Calculated properties

Formula & Symmetry & System & Method & Remark & Result & observed \\
\hline
Mg$_{2}$SbBr & R$\bar{3}$m & - & MACE-MPA-0 (machine-learned potential) & - & atomic volume 27 Å³/atom & - \\
NbAu$_{7}$ & Im$\bar{3}$m & - & GGA-PBE & - & density 16.99 g/cm³; avg. NN distance r$_{NN}$ 2.858 Å; a 6.601 Å; ⟨d$_{NN}$⟩ (Nb site, 8-fold coordination) 2.858 Å & - \\
ZrNbCN & P4/mmm & -1.5% uniaxial strain along [001] & CHGNet 0.3.0 (machine-learned potential) & - & strain energy 2.124 meV/atom; longitudinal stress in uniaxial tension (+) or compression (−) -4.357 GPa & - \\
TiV$_{2}$WN$_{4}$ & Pmm2 & -1.6% biaxial strain in the (001) plane & GFN1-xTB (tight binding) & - & strain energy 8.357 meV/atom; average in-plane stress (σ$_{xx}$ + σ$_{yy}$)/2 (tensile > 0) -11.04 GPa & - \\
Ti$_{2}$S$_{3}$Se & P3m1 & +1.5% biaxial strain in the (0001) plane & LDA & - & computed band gap 0.0 eV & - \\
HfZrSe$_{6}$ & - & isolated sheet, +3% biaxial strain in its plane & GGA-PBEsol & doubtful & electron affinity χ 4.8 eV & - \\
ZnPb$_{3}$O$_{4}$ & P4mm & +0.5% uniaxial strain along [100] & PBE+D3(BJ) & - & orientationally averaged effective hole mass (harmonic average) 1.951 mₑ; strain energy 0.022 meV/atom; longitudinal stress in uniaxial tension (+) or compression (−) 0.041 GPa & - \\
TiSnS$_{4}$ & P$\bar{3}$m1 & +1.6% biaxial strain in the (0001) plane & SevenNet-0+D3(BJ) (machine-learned potential) & - & strain energy 4.778 meV/atom; average in-plane stress (σ$_{xx}$ + σ$_{yy}$)/2 (tensile > 0) 2.302 GPa & - \\
GaAlO$_{3}$ & R3c & -0.5% biaxial strain in the (0001) plane & PW91 & - & orientationally averaged effective hole mass (harmonic average) 1.450 mₑ & - \\
half-Heusler LaPtBi & F-43m & - & LDA (VWN) & - & computed band gap 0.0 eV & - \\
MgCdTe$_{2}$ & I$\bar{4}$2d & +1% uniaxial strain along [001] & GGA-PBEsol & - & strain energy 0.233 meV/atom; longitudinal stress in uniaxial tension (+) or compression (−) 0.226 GPa & - \\
VB2 & P6/mmm & on the lattice of TaB2 & PET-OMat-S (machine-learned potential) & - & bulk modulus B 129 GPa & unstrained VB2 (P6/mmm): bulk modulus = 322 GPa \\
SrAl$_{2}$B$_{2}$Se$_{7}$ & R32 & - & PBE+D3(BJ) & - & atomic volume 31 Å³/atom & - \\
2H-SiGe & - & - & GGA-PBE & - & Hill-averaged shear modulus G$_{H}$ 55.98 GPa; Young's modulus (Voigt–Reuss–Hill average) 134.2 GPa; elastic constant C$_{11}$ 157.8 GPa; elastic constant C$_{12}$ 38.96 GPa; elastic constant C$_{13}$ 23.26 GPa & - \\
InAlSn2O6 & R3 & +1% biaxial strain in the (0001) plane & LDA & - & computed band gap 1.1 eV & - \\
PtPd$_{5}$Si$_{3}$ & Amm2 & +2.25% uniaxial strain along [001] & LDA (VWN) & - & mean density of states in a window of roughly ±0.2 eV centred on E$_{F}$ 0.204 states/eV per atom & - \\
Li2AgSb & Cmcm & +0.8% biaxial strain in the (001) plane & GGA-PBE & - & a 8.157 Å; unit-cell parameter b 7.446 Å; c-axis length 5.522 Å; density 4.822 g/cm³; avg. NN distance r$_{NN}$ 2.798 Å; shortest bond length from Sb to its first coordination sphere 2.740 Å & - \\
Mn$_{6}$RuPtN$_{2}$ & P4/mmm & -1.5% biaxial strain in the (001) plane & MACE-MPA-0 (machine-learned potential) & - & strain energy 4.744 meV/atom; average in-plane stress (σ$_{xx}$ + σ$_{yy}$)/2 (tensile > 0) -4.779 GPa & - \\
CoNiGeSi & P21 & -1.5% biaxial strain in the (010) plane, other dimensions held & GGA-PBE & - & mean density of states in a window of roughly ±0.2 eV centred on E$_{F}$ 0.453 states/eV per atom; strain energy 6.648 meV/atom; average in-plane stress (σ$_{xx}$ + σ$_{yy}$)/2 (tensile > 0) -6.246 GPa & - \\
L12 Ni$_{3}$Fe & Pm$\bar{3}$m & - & GGA-PBEsol & - & elastic constant C$_{12}$ 177.9 GPa; elastic constant C$_{44}$ 145.4 GPa; max. atomic spin moment m$_{s}$ 2.828 μB; Poisson's ratio ν$_{H}$ in the Hill approximation 0.293; polycrystalline longitudinal elastic wave velocity v$_{l}$ 6.348 km/s; v$_{t}$ (polycrystal) 3.434 km/s & C12 = 148 GPa (298 K), C44 = 124 GPa (298 K), ordered moment = 3.1 μB (single crystal, for Fe, 300 K, atomically ordered, neutron scattering) \\
Ge2SbAlS5 & P3m1 & at 1 GPa & rev-vdW-DF2 & - & computed band gap 0.3 eV & - \\
Fe$_{7}$CoNi$_{6}$ & P4/mmm & +2.4% uniaxial strain along [001], other dimensions held & GGA-PBEsol & - & avg. NN distance r$_{NN}$ 2.464 Å; shortest bond length from Co to its first coordination sphere 2.464 Å; longest Co–X distance (X = first-shell neighbor) 2.511 Å & - \\
cubic PbTiO$_{3}$ & Pm$\bar{3}$m & - & SevenNet-l3i5 (machine-learned potential) & - & lowest ω$_{opt}$(Γ) (< 0 if imaginary) -187.6 1/cm & - \\
cubic BaSnO$_{3}$ & - & - & r²SCAN & - & computed smallest direct gap 2.131 eV & smallest direct gap = 3.57 eV (cubic perovskite, single crystal, 300 K, STEM-EELS) \\
AgScTe$_{2}$ & P$\bar{4}$m2 & at 1 GPa & HSE06 & - & computed smallest direct gap 2.627 eV & - \\
CSi$_{11}$ & C222 & - & GGA-PBEsol & - & enthalpy of formation 0.4 eV atom⁻¹ & - \\
GeSnSe$_{2}$ & Pma2 & - & rev-vdW-DF2 & - & density 5.587 g/cm³; avg. NN distance r$_{NN}$ 2.689 Å; a 5.876 Å; unit-cell parameter b 5.952 Å; c-axis length 5.936 Å; first-shell ⟨d⟩ at the Se site 2.806 Å & - \\
TiO$_{2}$(B) & - & - & optB88-vdW & - & conduction-band effective mass 1.95 mₑ & TiO2 (anatase, I41/amd): electron mass = 1 m_e (single crystal) \\
Pb$_{3}$STe$_{2}$ & I4/mmm & - & r²SCAN & - & atomic volume 32 Å³/atom & - \\
Fe$_{5}$Ni$_{3}$ & Im$\bar{3}$m & - & LDA & doubtful: it includes the strain energy of another functional's geometry & enthalpy of formation 0.2 eV atom⁻¹ & - \\
HfSn2Se6 & - & sheet & HSE06 & - & computed band gap 1.1 eV & - \\
Ba3Mg2ZnB3O9F3 & R3 & - & GGA-PBE & - & enthalpy of formation -2.8 eV atom⁻¹ & - \\